Calculated properties

## VReS4 [P-3m1]
optB88-vdW results
magnetic moment: 0.1 μB/atom

## tetragonal ordered Ge<sub>0.75</sub>Sn<sub>0.25</sub> [P-4m2]
PBEsol results
volume: 26 Å³/atom

## monoclinic PdPtIr<sub>2</sub>Si<sub>4</sub> [Pm]
r²SCAN results
shortest distance from Pt to its first shell of neighbours: 2.439 Å
longest distance from Pt to its first shell of neighbours: 2.996 Å

## hexagonal ordered Si<sub>0.5</sub>Ge<sub>0.25</sub>Sn<sub>0.25</sub> [P-6m2], under biaxial strain of -1.2% in the (0001) plane
GFN1-xTB (tight binding) results
energy relative to the unstrained cell: 2.769 meV/atom
mean in-plane stress, positive in tension: -1.573 GPa

## rhombohedral ZnGeN<sub>2</sub> [R3m], P = 10 GPa
PBEsol results
volume: 11 Å³/atom
measured: ZnGeN2 (Pna21) at ambient pressure: volume 11.40 Å³/atom (diffraction)

## WMoS2Te2 [P-6m2]
PET-OMAD-S+D3(BJ) (machine-learned potential) results
elastic constant C44: 31.62 GPa
Poisson's ratio (Hill average): 0.239

## Lu2InGaO6 [P-6m2]
r²SCAN results
volume: 13 Å³/atom

## Na3LiNb4O12 [C2], +1.5% biaxial strain in the (001) plane, other dimensions held
r²SCAN results
mean distance to the nearest neighbour: 1.981 Å
shortest distance from O to its first shell of neighbours: 1.876 Å
longest distance from O to its first shell of neighbours: 2.286 Å

## trigonal BeBaTe<sub>2</sub> [P3m1]
PBEsol results
remark: without LO-TO splitting
highest zone-center phonon: 432 cm-1

## tetragonal Cd<sub>7</sub>S<sub>5</sub>Se<sub>2</sub> [I-4m2], under +2.25% shear between [001] and [110]
PBEsol results
hole mass (harmonic mean over directions): 0.247 m_e
energy relative to the unstrained cell: 0.999 meV/atom
shear stress: 0.549 GPa

## orthorhombic HfGeO<sub>4</sub> [Cmmm], under biaxial strain of -1.6% in the (010) plane
HSE06@PBE results
computed smallest direct gap: 3.686 eV

## NbW4MoC6 [P-6m2]
PET-MAD-S 1.6 (machine-learned potential) results
shear modulus (Hill average): 208.8 GPa
Young's modulus (Hill average): 511.6 GPa
elastic constant C11: 575.4 GPa
elastic constant C12: 171.1 GPa
elastic constant C13: 150.0 GPa
elastic constant C33: 703.8 GPa

## monoclinic WTaTiSi<sub>6</sub> [P2]
r²SCAN results
shortest distance from W to its first shell of neighbours: 2.562 Å
longest distance from W to its first shell of neighbours: 2.761 Å

## trigonal AlW<sub>2</sub>Hf<sub>2</sub>C<sub>3</sub> [P-3m1], under biaxial strain of +1.5% in the (0001) plane
r²SCAN results
density of states within about 0.4 eV of the Fermi level: 0.303 states/eV per atom
energy relative to the unstrained cell: 8.579 meV/atom
mean in-plane stress, positive in tension: 6.640 GPa

## cubic HfSrO<sub>3</sub> [Pm-3m], P = 6 GPa
BLYP results
computed band gap: 3.9 eV
measured: HfSrO3 (cubic perovskite, Pm-3m) at ambient pressure: band gap 6.1 eV

## tetragonal ordered MgZr<sub>0.5</sub>Ti<sub>0.5</sub>O<sub>3</sub> [I4/m]
MACE-MPA-0 (machine-learned potential) results
formation energy: -2.8 eV/atom

## Sn2GeSi3N8 [C2], +0.8% biaxial strain in the (001) plane
PBE results
energy relative to the unstrained cell: 1.747 meV/atom
mean in-plane stress, positive in tension: 3.091 GPa

## hexagonal SiO<sub>2</sub> [P6<sub>2</sub>22], [1-100] axis strained uniaxially by +0.75%
r²SCAN results
lattice constant a: 5.089 Å
lattice constant c: 5.523 Å
density: 2.426 g/cm³
mean distance to the nearest neighbour: 1.609 Å
shortest distance from O to its first shell of neighbours: 1.609 Å
longest distance from O to its first shell of neighbours: 1.610 Å
measured: unstrained SiO2 (high-quartz, P6222): a = 5.038, c = 5.46 Å; unstrained SiO2 (β-quartz, P6222): density 2.53 g/cm³ (high-temperature form)

## Al2BN3 [P3m1]
PBEsol results
remark: doubtful
electron effective mass: 0.67 m_e

## trigonal ordered W<sub>0.5</sub>Mo<sub>0.5</sub>Se<sub>1.25</sub>Te<sub>0.75</sub> [P3m1], -3% strain along the [11-20] axis, no transverse cell relaxation
rev-vdW-DF2 results
remark: doubtful: the gap is so narrow that the bands may be inverted
hole mass (harmonic mean over directions): 1.954 m_e

## Pd3Nb2Te8 [Pbam]
r²SCAN results
remark: doubtful: the gap is so narrow that the bands may be inverted
hole mass (harmonic mean over directions): 0.566 m_e

## trigonal ordered Mo<sub>0.75</sub>W<sub>0.25</sub>S<sub>1.25</sub>Se<sub>0.75</sub> [P3m1], under biaxial strain of -1.6% in the (0001) plane
PBE+D3(BJ) results
energy relative to the unstrained cell: 8.203 meV/atom
mean in-plane stress, positive in tension: -4.465 GPa

## orthorhombic Ge<sub>3</sub>N<sub>2</sub>O<sub>3</sub> [Cmc2<sub>1</sub>]
MACE-MPA-0 (machine-learned potential) results
lowest optical phonon at the zone centre (negative if imaginary): 74.19 cm⁻¹

## trigonal WTi<sub>2</sub>HfN<sub>4</sub> [P3m1], P = 4.5 GPa
PBE results
lattice constant a: 2.948 Å
lattice constant c: 10.78 Å
density: 10.52 g/cm³
mean distance to the nearest neighbour: 2.130 Å
mean distance from the W site to its 6 nearest neighbours: 2.143 Å

## monoclinic ordered Hf<sub>0.5</sub>Ti<sub>0.5</sub>SSe [C2]
PW91 results
electron effective mass: 1.31 m_e

## trigonal ordered Hf<sub>0.75</sub>Zr<sub>0.25</sub>SSe [P3m1]
PBE results
electron effective mass: 0.50 m_e

## trigonal SnZrS<sub>3</sub>Se [P3m1], under biaxial strain of -2.4% in the (0001) plane
GW (G0W0@PBE) results
computed band gap: 0.8 eV

## orthorhombic BiPbMnBa [Imm2], [001] axis strained uniaxially by +1.2%
PET-OMat-S (machine-learned potential) results
remark: doubtful: it relaxed to a cell whose proportions differ from the given one's by over 8%
volume: 34 Å³/atom

## CoBC [P-6m2], at 3 GPa
PBE results
volume: 8 Å³/atom

## Co [Fm-3m]
PBEsol results
density of states within about 0.2 eV of the Fermi level: 1.138 states/eV per atom
mean Fermi velocity: 3.769 10⁵ m/s
spin polarisation near the Fermi level: -74.11 %
shear modulus (Hill average): 115.0 GPa
Young's modulus (Hill average): 297.6 GPa
elastic constant C11: 332.1 GPa
measured: Young's modulus 199.7 GPa (β (fcc), 298 K), C11 225 GPa (298 K); Co (P63/mmc): shear modulus 74.82 GPa (polycrystal, 298 K)

## orthorhombic Ni<sub>2</sub>CoPt<sub>3</sub>Fe<sub>2</sub> [Pmm2]
PBEsol results
density: 14.42 g/cm³
mean distance to the nearest neighbour: 2.565 Å
lattice constant a: 3.678 Å
lattice constant b: 3.700 Å
lattice constant c: 7.387 Å
mean distance from the Co site to its 12 nearest neighbours: 2.605 Å

## trigonal In<sub>6</sub>AgNi<sub>3</sub> [P3m1]
PBEsol results
lattice constant a: 4.436 Å
lattice constant c: 10.76 Å
density: 8.809 g/cm³
mean distance to the nearest neighbour: 2.622 Å
shortest distance from Ag to its first shell of neighbours: 2.797 Å
longest distance from Ag to its first shell of neighbours: 3.008 Å